Simulation summary

Calculations on SrAu$_{2}$Ga (R$\bar{3}$m) with mBEEF yield an atomic volume of 24 Å³/atom.
Calculations on CoB (Pnma) (+1.5% shear strain between [001] and [010]) with WC yield a density of electronic states g(E) within roughly 0.2 eV on either side of the Fermi level of 0.211 states/eV per atom.
With r2SCAN meta-GGA, we obtain for CaCu2SiTe4 (I-42m) a frequency of the lowest Γ-point optical mode (negative values denote imaginary frequencies) of 28.44 cm⁻¹.
With HISS, we obtain for MoIr2 (Cmcm) a calculated band gap of 0.0 eV.
Calculations on MgBiO$_{3}$ (R$\bar{3}$) with DFT-LDA yield an average electron effective mass of 0.65 m_e.
With r2SCAN meta-GGA, we obtain for InGa$_{4}$P$_{3}$Sb$_{2}$ (R3m) an enthalpy of formation of -0.3 eV atom⁻¹.
With r2SCAN meta-GGA, we obtain for hexagonal Sc3In (P63/mmc) (remark: without LO-TO splitting) a highest optical phonon frequency at Γ of 247 cm⁻¹.
Calculations on Ba$_{8}$P$_{4}$SO (C2/m) with HSE06 hybrid DFT yield a theoretical density of 4.337 g/cm³, an average distance from each atom to its closest neighbor of 2.914 Å, a lattice parameter along the a axis of 16.41 Å, a lattice parameter b of 7.417 Å, a length of lattice vector c of 7.996 Å and a conventional-cell β of 90.63 °.
With DFT-LDA, we obtain for Sr6Sb2AsBr3 (C2/m) (remark: doubtful: it includes the strain energy of another functional's geometry) an enthalpy of formation of -1.6 eV atom⁻¹.
Calculations on hexagonal-diamond Ge (P6$_{3}$/mmc) (sheared by +4.5% between the [0001] and [11$\bar{2}$0] axes) with BEEF-vdW (remark: without LO-TO splitting) yield a highest optical phonon frequency at Γ of 277 cm⁻¹. Experiment gives unstrained Ge (4-layer polytype, P63/mmc) a highest zone-centre phonon of 299 cm⁻¹ (powder, Raman).
With HSEsol+SOC, we obtain for CuAu-ordered CuAlSe$_{2}$ a calculated band gap of 2.0 eV. When CuAlSe2 (I-42d) is measured, the band gap is 2.67 eV (295 K).
With HSE06 hybrid DFT, we obtain for Ti$_{2}$VCu (P4$_{2}$/mmc) (with the lattice vectors of Ti$_{2}$VAu) a calculated band gap of 0.0 eV.
Calculations on Sn5GeSi3C3 (Cm) (+2% biaxial strain in the (010) plane) with CHGNet 0.3.0 (machine-learned potential) yield an energy relative to the unstrained structure of 4.812 meV per atom and an average in-plane stress (tensile positive) of 1.910 GPa.
With PET-OMat-S (machine-learned potential), we obtain for stannite Cu$_{2}$ZnSnS$_{4}$ (under uniaxial strain of +0.75% in the [100] direction) a frequency of the lowest Γ-point optical mode (negative values denote imaginary frequencies) of 72.80 cm⁻¹.
Calculations on Pd$_{4}$AuAl (P$\bar{1}$) with r2SCAN meta-GGA yield a density of electronic states g(E) within roughly 0.4 eV on either side of the Fermi level of 0.533 states/eV per atom and a highest phonon frequency at q = 0 for the cell used in the calculation of 239.6 cm⁻¹.
Calculations on Mg2Pb2SnS5 (R3m) (+2.4% uniaxial strain along [0001], other dimensions held) with MS0 yield a calculated band gap of 0.5 eV.
With DFT-LDA, we obtain for CuSc4AlTe8 (P-42m) (on the lattice of CuIn4AlTe8) a calculated band gap of 0.7 eV.
With HSE06 hybrid DFT, we obtain for Ta$_{5}$Pt (P2/m) a calculated band gap of 0.0 eV.
Calculations on CdZn$_{3}$Se$_{2}$Te$_{2}$ (Pm) ((010) biaxial strain, ε = -3.6%) with DFT (PBEsol) yield a frequency of the lowest Γ-point optical mode (negative values denote imaginary frequencies) of 34.01 cm⁻¹.
Calculations on Y4SiGe3 (Cm) with DFT (PBEsol) yield an atomic volume of 22 Å³/atom.
With MEAM (force field), we obtain for Pt$_{3}$Cu$_{2}$ (R$\bar{3}$m) (remark: without LO-TO splitting) a highest optical phonon frequency at Γ of 169 cm⁻¹.
With SCAN, we obtain for Sn2TeSe4S2 (C2) (remark: doubtful: it includes the strain energy of another functional's geometry) an enthalpy of formation of -0.3 eV atom⁻¹.
Calculations on hexagonal MoP (under uniaxial strain of +1.6% in the [1$\bar{1}$00] direction) with PET-MAD-S 1.6 (machine-learned potential) yield an energy relative to the unstrained structure of 3.469 meV per atom and a σ (uniaxial, tension positive) of 4.700 GPa.
Calculations on TaMoPt$_{6}$ (P$\bar{6}$m2) with MS1 yield an atomic volume of 15 Å³/atom.
Calculations on SrZn$_{2}$Ge$_{2}$ (C2/m) with MACE-MPA-0 (machine-learned potential) (remark: doubtful) yield an atomic volume of 21 Å³/atom.
With DFT-LDA, we obtain for Na$_{2}$MgHgF$_{6}$ (R3) (under uniaxial strain of +0.5% in the [1$\bar{1}$00] direction) an energy relative to the unstrained structure of 0.061 meV per atom and a σ (uniaxial, tension positive) of 0.315 GPa.
Calculations on InPO$_{4}$ (Cmmm) with MACE-MPA-0+D3(BJ) (machine-learned potential) yield an atomic volume of 10 Å³/atom. When InPO4 (Cmcm) is measured, the volume is 11.75 Å³/atom (diffraction).
Calculations on Ti$_{4}$Al$_{3}$Ag (I4/mmm) with r2SCAN meta-GGA yield a theoretical density of 4.865 g/cm³, an average distance from each atom to its closest neighbor of 2.824 Å, a lattice parameter along the a axis of 5.647 Å, a length of lattice vector c of 8.140 Å, a mean interatomic distance between aluminum and its 12 nearest neighbouring atoms of 2.842 Å and a mean interatomic distance between silver and its 12 nearest neighbouring atoms of 2.842 Å.
With r2SCAN meta-GGA, we obtain for NbWGe (P$\bar{6}$2m) a density of electronic states g(E) within roughly 0.2 eV on either side of the Fermi level of 0.347 states/eV per atom.
With BEEF-vdW, we obtain for BaPtSb$_{2}$ (P2/m) an enthalpy of formation of -0.8 eV atom⁻¹.
Calculations on CaTiN$_{2}$ (P4/nmm) (with the lattice vectors of CaHfN$_{2}$) with DFT (PBEsol) yield a frequency of the lowest Γ-point optical mode (negative values denote imaginary frequencies) of 27.82 cm⁻¹.
With HSE06 hybrid DFT, we obtain for Na$_{2}$HgF$_{5}$ (P4/mmm) a density of electronic states g(E) within roughly 0.2 eV on either side of the Fermi level of 0.364 states/eV per atom.